## cobalt germanide Co7Ge2 (#12)
r2SCAN results
modulus of rigidity: 75 GPa
Young modulus: 198 GPa

## gold ruthenium telluride Au2RuTe3 (#6)
r2SCAN+rVV10 results
enthalpy of formation: -0.18 eV atom⁻¹

## copper titanium sulfide CuTiS2 (#11)
r2SCAN+rVV10 results
volumetric mass density: 4.41 g cm⁻³
energy above the convex hull of competing phases: 94 meV atom⁻¹
atomization energy per atom: 4.91 eV atom⁻¹
density of states at the Fermi energy: 0.23 per eV per atom

## potassium tin arsenide KSnAs (#186), (0001) surface plane
r2SCAN+rVV10 results
surface energy per unit area: 0.53 J/m^2

## yttrium tin telluride Y2Sn2Te (#38)
r2SCAN results
enthalpy of formation: -1.03 eV atom⁻¹

## gold bismuth sulfide Au4Bi2S (#11)
r2SCAN+rVV10 results
calculated VBM–CBM gap: 0.00 eV

## Cu2Ni5O8 (I4/m)
r2SCAN+U results
calculated VBM–CBM gap: 0.61 eV

## lithium cobalt telluride LiCoTe (#129)
r2SCAN results
average volume per atom: 18.1 Å^3/atom

## cobalt aluminum boride CoAlB4 (#65)
r2SCAN results
modulus of rigidity: 65 GPa
Young modulus: 177 GPa

## Co4Sn5 (P-1)
r2SCAN results
volumetric mass density: 6.20 g cm⁻³
energy above the convex hull of competing phases: 74 meV atom⁻¹
atomization energy per atom: 3.84 eV atom⁻¹
density of states at the Fermi energy: 0.41 per eV per atom

## HfSn (P213)
PBEsol results
net spin moment: 0.00 μB/atom

## rubidium palladium selenide Rb2PdSe2 (#71)
r2SCAN+rVV10 results
incompressibility: 33 GPa

## germanium dioxide(101) slab (#14)
r2SCAN results
surface energy per unit area: 1.27 J/m^2

## AgSiTe2 (P-1)
r2SCAN+rVV10 results
average volume per atom: 28.6 Å^3/atom

## Ca2MgO3 (Cmcm), no spin
r2SCAN results
enthalpy of formation: -3.02 eV atom⁻¹

## C49-titanium disilicide, spin-paired calculation
r2SCAN results
average volume per atom: 14.2 Å^3/atom
experiment: TiSi2 (Fddd): volume = 14.14 Å³/atom (diffraction)

## CrNbO5 (P4/nmm)
r2SCAN+U+rVV10 results
maximum atomic magnetic moment μ_max: 0.84 Bohr magnetons
saturation magnetization: 0.13 T
Fermi-level spin polarization magnitude: 100 %
magnetic energy difference ΔE = E_other − EFM (lowest-energy other order): 10 meV per magnetic atom

## scandium indium nitride Sc2In2N3 (#166)
r2SCAN results
enthalpy of formation: -1.10 eV atom⁻¹

## AlSn2Se5F (#12)
r2SCAN+rVV10 results
calculated direct gap Eg^dir: 1.04 eV

## manganese gallium oxide MnGa3O6 (#12)
r2SCAN+U results
maximum atomic magnetic moment μ_max: 3.44 Bohr magnetons
saturation magnetization: 0.00 T
magnetic energy difference ΔE = E_other − EFM (lowest-energy other order): -24 meV per magnetic atom

## LaCo2AlO5 (Cmcm)
r2SCAN+U results
average volume per atom: 10.9 Å^3/atom

## Fe2CuAl3 intermetallic (#123)
PBEsol results
volumetric mass density: 5.97 g cm⁻³
energy above the convex hull of competing phases: 8 meV atom⁻¹
density of states at the Fermi energy: 0.76 per eV per atom

## barium gold niobium sulfide BaAu2NbS4 (#8)
r2SCAN results
maximum atomic magnetic moment μ_max: 0.32 Bohr magnetons
saturation magnetization: 0.01 T
Fermi-level spin polarization magnitude: 27 %

## nickel ferrite (#12)
r2SCANh results
net spin moment: 0.29 μB/atom
experiment: NiFe2O4 (Fd-3m): saturation moment per atom = 0.317 μB

## chromium rhenium oxide Cr3ReO8 (#164)
r2SCAN results
volumetric mass density: 6.49 g cm⁻³
energy above the convex hull of competing phases: 89 meV atom⁻¹
atomization energy per atom: 5.46 eV atom⁻¹

## CaFeRuO4 (P21/c)
r2SCAN+U results
average volume per atom: 10.8 Å^3/atom

## ruthenium telluride Ru3Te5 (#8)
r2SCAN+rVV10 results
calculated VBM–CBM gap: 0.00 eV

## NiTiB6N6F6 (#147)
HSE06 results
calculated VBM–CBM gap: 1.69 eV

## CaScSbS (#129)
r2SCAN results
enthalpy of formation: -1.74 eV atom⁻¹

## sodium copper oxide NaCu2O2 (#12)
r2SCAN+U results
modulus of rigidity: 37 GPa
Young modulus: 95 GPa

## rubidium thallium oxide RbTlO2 (#122)
HSE06 results
calculated direct gap Eg^dir: 1.69 eV

## K4CdO3 (Imm2), (010) surface
r2SCAN+rVV10 results
surface energy per unit area: 0.33 J/m^2